DFT results

Q: What does PBEsol give for HfPdFeGa in I-4m2?
A: The volume per atom is 15 Å³ per atom.

Q: What does r²SCAN give for Ta2MoPt in P4/mmm?
A: The volume per atom is 17 Å³ per atom.

Task: estimate the PBEsol result for Ba$_{2}$OHI in P1 (remark: doubtful: it relaxed to a cell whose proportions differ from the given one's by over 8%).
Answer: volume per atom 29 Å³ per atom

Q: What does PBEsol give for Li$_{2}$SnF$_{6}$ in P321?
A: The volume per atom is 12 Å³ per atom.

Task: estimate the r²SCAN result for Mg$_{4}$CuPdGe$_{2}$ in P-6m2 (ε_[1-100] = +2%, uniaxial).
Answer: volume per atom 18 Å³ per atom

Task: estimate the PBEsol result for LaAgO$_{3}$ in Pm-3m.
Answer: volume per atom 13 Å³ per atom

Q: What does PBEsol give for Pd$_{5}$SnPb in P4/mmm?
A: The volume per atom is 17 Å³ per atom.

Experimentally, Ba2MnTeO6 (Fm-3m) has a volume of 13.91 Å³/atom (diffraction).
Q: What does SevenNet-l3i5 (machine-learned potential) give for Ba$_{2}$MnTeO$_{6}$ in I4/mmm (remark: not the ground state)?
A: The volume per atom is 15 Å³ per atom.

Task: estimate the PET-OMat-S (machine-learned potential) result for V$_{2}$CuAl$_{2}$Ga in I4/mmm.
Answer: volume per atom 14 Å³ per atom

Q: What does PBEsol give for W2MoSiC4 in P3m1 (P3m1 order with 10% unlike pairs)?
A: The volume per atom is 12 Å³ per atom.

Q: What does PET-OMat-S (machine-learned potential) give for Ti$_{5}$MoSi$_{2}$ in P-4m2?
A: The volume per atom is 15 Å³ per atom.

Q: What does SevenNet-l3i5 (machine-learned potential) give for Ba$_{3}$Fe$_{2}$SnO$_{9}$ in P-3m1?
A: The volume per atom is 14 Å³ per atom.

Task: estimate the PET-OMat-S+D3(BJ) (machine-learned potential) result for CIAs in Pmmn.
Answer: volume per atom 32 Å³ per atom

Task: estimate the PET-MAD-S 1.6 (machine-learned potential) result for Cs$_{3}$Au$_{2}$I in C2/m (C2/m ordering).
Answer: volume per atom 50 Å³ per atom

Task: estimate the r²SCAN result for Ti$_{2}$FeIr$_{2}$PdTl$_{2}$ in P-4m2.
Answer: volume per atom 16 Å³ per atom

Task: estimate the r²SCAN result for TiCuB in P-3m1 (-3% (0001) biaxial strain).
Answer: volume per atom 11 Å³ per atom

In the lab, unstrained CeSi (Pnma) shows a volume of 24.42 Å³/atom (diffraction).
Task: estimate the PBEsol result for CeSi in Pnma (ε_[010] = +0.8%, uniaxial).
Answer: volume per atom 22 Å³ per atom

Task: estimate the PBEsol result for TiV$_{2}$Ta$_{3}$Ge$_{3}$ in Amm2.
Answer: volume per atom 15 Å³ per atom

Task: estimate the SevenNet-l3i5 (machine-learned potential) result for BaSb4O6 in P4/mmm.
Answer: volume per atom 16 Å³ per atom

In the lab, TaRu (Pm-3m) shows a volume of 16.19 Å³/atom (diffraction).
Task: estimate the OFR2 result for CsCl-type TaRu.
Answer: volume per atom 16 Å³ per atom

Q: What does r²SCAN give for Ni$_{2}$AgCu$_{3}$ in P4/mmm?
A: The volume per atom is 12 Å³ per atom.

Q: What does PET-MAD-S 1.6 (machine-learned potential) give for In$_{4}$HgSe$_{3}$ in P2/c?
A: The volume per atom is 26 Å³ per atom.

Task: estimate the PBEsol result for Ta$_{5}$CuAl$_{4}$ in P4/mmm.
Answer: volume per atom 16 Å³ per atom

Q: What does PBE+U give for Tl$_{2}$MnAlF$_{7}$ in Imma?
A: The volume per atom is 16 Å³ per atom.

Q: What does PBEsol give for ZnGaAlS$_{4}$ in I-4 (at 2 GPa)?
A: The volume per atom is 20 Å³ per atom.

Measurements on Cd2GeO4 (Pnma) find a volume of 13.54 Å³/atom (diffraction).
Task: estimate the vdW-DF-C09 result for Cd$_{2}$GeO$_{4}$ in I4/mmm.
Answer: volume per atom 12 Å³ per atom

Q: What does r²SCAN give for YCoIn$_{5}$ in P4/mmm (ε_[001] = +0.8%, uniaxial)?
A: The volume per atom is 22 Å³ per atom.

Q: What does HSE06+D3 give for HfTe$_{2}$I$_{2}$ in P-1?
A: The volume per atom is 35 Å³ per atom.

Q: What does r2SCAN+rVV10 give for ordered HfS$_{1.5}$Te$_{0.5}$ in P3m1?
A: The volume per atom is 25 Å³ per atom.

Q: What does PBEsol give for In5GaSb6 in P3m1 (at 2 GPa)?
A: The volume per atom is 32 Å³ per atom.

Q: What does MACE-MPA-0 (machine-learned potential) give for LaY2O4I in P4/mmm?
A: The volume per atom is 19 Å³ per atom.

Q: What does EAM (force field) give for ordered W$_{1.5}$Mo$_{0.5}$CuAl$_{5}$ in P4/mmm (-1% (001) biaxial strain)?
A: The volume per atom is 16 Å³ per atom.